Calculated properties

| Crystal | Space group | System | Method | Remark | Result | observed |
|---|---|---|---|---|---|---|
| In2GaAlSb3As | P1, No. 1 | - | DFT (PBEsol) | without LO-TO splitting | top optical phonon 325 cm-1 | - |
| Ag3AuTeSe | R3, No. 146 | -0.8% biaxial strain in the (0001) plane | hybrid DFT (HSE06) | - | lowest optical phonon at the zone centre (negative if imaginary) 44.99 cm⁻¹ | - |
| rhombohedral LAO | R-3c, No. 167 | - | PET-OMat-S (machine-learned potential) | - | volume 11.1 Å³/atom | volume 10.85 Å³/atom (diffraction) |
| CaScLi2Ga2 | P-3m1, No. 164 | +4.5% biaxial strain in the (0001) plane, other dimensions held | DFT (PBEsol) | - | lowest optical phonon at the zone centre (negative if imaginary) 70.41 cm⁻¹ | - |
| Pb3GeSn2 | P3m1, No. 156 | - | optB88-vdW | - | density of states within about 0.2 eV of the Fermi level 0.227 states/eV per atom | - |
| La3YO6 | P3m1, No. 156 | - | hybrid DFT (HSE06) | - | volume 15.6 Å³/atom | - |
| B5N3P2 | Imm2, No. 44 | - | mBEEF | - | hole mass (harmonic mean over directions) 0.363 m_e; median energy of the optical transitions 8.149 eV | - |
| CdAs2 (cadmium diarsenide) | I4122, No. 98 | -1.5% biaxial strain in the (110) plane | PET-OMat-S (machine-learned potential) | - | volume 26.1 Å³/atom | - |
| VS | Pnma | - | AM05 | - | volume 12.9 Å³/atom | volume 14.11 Å³/atom (diffraction) |
| Ba4CdTe5 | I4/mmm, No. 139 | on the lattice of Ba4SrTe5 | hybrid DFT (HSE06) | - | mean distance to the nearest neighbour 3.326 Å; mean distance from the Cd site to its 6 nearest neighbours 3.372 Å | - |
| Y2WN4 | Fddd | - | r²SCAN+D3(BJ) | - | volume 14.8 Å³/atom | - |
| γ''-NbNi3 | - | -1% uniaxial strain along [001] | hybrid DFT (HSE06) | - | computed band gap 0.00 eV | - |
| K2ThI2Br4 | C2/m, No. 12 | - | HSE06+D3(BJ) | doubtful: the cell and its end members may not have kept one structure | energy of mixing from K2ThI6 and K2ThBr6 in the P-31m structure 1.820 meV/atom | - |
| CoPd3 | P4/mmm | -1% biaxial strain in the (001) plane | DFT (r2SCAN) | - | lowest optical phonon at the zone centre (negative if imaginary) 98.04 cm⁻¹ | - |
| SrYAl3Ga | R3m, No. 160 | - | vdW-DF2 | - | volume 22.7 Å³/atom | - |
| Pb4SbBiO | I4mm, No. 107 | - | DFT (r2SCAN) | - | computed band gap 0.00 eV | - |
| CaFeO3 (calcium ferrate(IV)) | Pm-3m, No. 221 | on the lattice of BaFeO3 | r²SCAN+SOC | - | computed band gap 0.00 eV | - |
| ZnPd3 | I4/mmm, No. 139 | - | LDA (VWN) | - | density of states within about 0.2 eV of the Fermi level 0.883 states/eV per atom; mean Fermi velocity 2.655 10⁵ m/s | - |
| orthorhombic yttrium indium oxide | - | +1.5% shear strain between [001] and [010] | HISS | - | computed smallest direct gap 5.188 eV | - |
| body-centered cubic molybdenum | - | -0.8% biaxial strain in the (111) plane | DFT (PBEsol) | - | density of states within about 0.2 eV of the Fermi level 0.615 states/eV per atom; mean Fermi velocity 8.123 10⁵ m/s; Drude plasma energy (mean over directions) 8.944 eV; Drude plasma energy (in the basal plane) 8.954 eV; Drude plasma energy (along c) 8.924 eV; resistivity times mean free path, ρλ (mean over directions) 5.780 10⁻¹⁶ Ω m² | Mo (Im-3m): product of resistivity and mean free path 7.7 10⁻¹⁶ Ω m² (film, 295 K, by Fuchs' model, Fuchs-Sondheimer fit of resistivity against thickness); unstrained Mo (Im-3m): plasma energy 7.46 eV (by Drude fit to optical constants), plasma energy 5.78 eV (from infrared Drude fit, optical), plasma energy 7.2 eV (295 K, Drude fit) |
| ZrAuGa2 | P4/mmm, No. 123 | - | DFT (PBEsol) | - | elastic Debye temperature 298.8 K | - |
| TiNbCu2Si4 | P4mm | - | PET-OMAD-S (machine-learned potential) | - | energy of formation -0.52 eV/atom | - |
| ScZnAlO4 | R3m, No. 160 | - | HSE12s | - | computed band gap 5.52 eV | - |
| TlIn4I2Br3 | Imm2, No. 44 | - | DFT (LDA) | - | energy of formation -0.86 eV/atom | - |
| Ir5Ni | P4/mmm, No. 123 | +1% biaxial strain in the (110) plane | vdW-DF | - | volume 14.6 Å³/atom | - |
| La2CoCuC | P4/mmm, No. 123 | - | SevenNet-0 (machine-learned potential) | without LO-TO splitting | top optical phonon 842 cm-1 | - |
| In3Al2P3Sb2 | Imm2 | - | DFT (r2SCAN) | - | mean electron mass 0.10 m_e | - |
| Lu3ScC2F4 | Cm, No. 8 | - | DFT (PBEsol) | doubtful | static permittivity 24.6 | - |
| Y2H2SeS3 | Pm, No. 6 | -0.75% uniaxial strain along [010] | PET-OMat-S+D3(BJ) (machine-learned potential) | - | volume 21.3 Å³/atom | - |
| NaAgO2 | C2/c, No. 15 | - | DFT (PBEsol) | doubtful | mean electron mass 1.39 m_e | - |
| BaHgO2 | P63/mmc, No. 194 | - | LAK | - | energy of formation -1.77 eV/atom | - |
| BaAl2Cd2 | I4/mmm, No. 139 | - | DFT (PBEsol) | - | volume 24.9 Å³/atom | - |